VNbTa₂Se₁₆ (I422, tetragonal) was studied in AM05, where its calculated bandgap energy equals 0.00 eV.

Ti₂GeO₆ (C2, monoclinic) was studied in DFT-PBE, where its calculated bandgap energy equals 3.70 eV.

Within GW (G0W0 from PBE), NbTaLi₂O₆ (R3, rhombohedral) is found to have a calculated bandgap energy of 5.03 eV.

Within HSE06@PBE, an atomically thin sheet of γ-GaSe (R3m, rhombohedral) (1-layer slab) is found to have a calculated bandgap energy of 2.89 eV. When GaSe (R3m) is measured, the band gap is 3.5 eV (film, doped, 1 layer, 77 K, Scanning tunnelling spectroscopy).

Within HSE06@PBE, SnSi₂O₆ (C2, monoclinic) is found to have a calculated bandgap energy of 5.22 eV.

Within DFT (LDA), PtTiSe₂Te₂ (Cm, monoclinic) is found to have a calculated bandgap energy of 0.00 eV.

An atomically thin sheet of VScAs₂Br₂ (Pm, monoclinic) (1-layer slab) was studied in rev-vdW-DF2, where its calculated bandgap energy equals 0.69 eV.

NbVTaN₃ (P3, trigonal) was studied in TPSS, where its calculated bandgap energy equals 0.00 eV.

Within LAK, YCl₃ (C2/m, monoclinic) is found to have a calculated bandgap energy of 5.20 eV.

Within PBEsol+D3(BJ), monoclinic InSe is found to have a calculated bandgap energy of 0.92 eV. Experiment gives InSe (γ) a band gap of 1.25 eV (direct, bulk).

Within r2SCAN+rVV10, W₂NbTaS₈ (Pmm2, orthorhombic) is found to have a calculated bandgap energy of 0.00 eV.

the beta-tin Si(110) surface (I4₁/amd, tetragonal) (8.5 Å thick film) was studied in DFT-PBE, where its calculated bandgap energy equals 0.00 eV. Experiment gives Si (Fd-3m) a band gap of 1.14 eV (undoped).

Within rSCAN, ordered In₀.₄Ga₀.₆As (Imm2, orthorhombic) (remark: doubtful: the gap is so narrow that the bands may be crossed or inverted) is found to have a calculated bandgap energy of 0.10 eV. As measured, In0.4Ga0.6As (alloy, F-43m) has a band gap of 0.9 eV (polycrystal, direct, n-type, extrapolated to 0 K, optical absorption).

the wurtzite AlN(10-10) surface (P6₃mc, hexagonal) (8.1 Å thick film) was studied in DFT-PBEsol, where its calculated bandgap energy equals 2.56 eV. Experimentally, bulk AlN (wurtzite, P63mc) has a band gap of 5.9 eV (300 K).

α-Ge₃N₄ was studied in DFT (LDA), where its calculated bandgap energy equals 2.47 eV.

Within DFT-HSE06, Be2SeS (P-4m2) is found to have a calculated bandgap energy of 3.43 eV.